GaHfPd in P$\bar{6}$m2 | PET-OMat-S (machine-learned potential) | cell volume per atom 17.2 Å³ per atom [lab value: GaHfPd (P-62c): volume = 16.99 Å³/atom (293 K, diffraction)]
AgRh$_2$Ru in P4/mmm | HSE | density of states N(E) averaged over approximately E$_F$ ± 0.2 eV 0.681 states/eV per atom | mean carrier speed at the Fermi energy 5.984 10⁵ m/s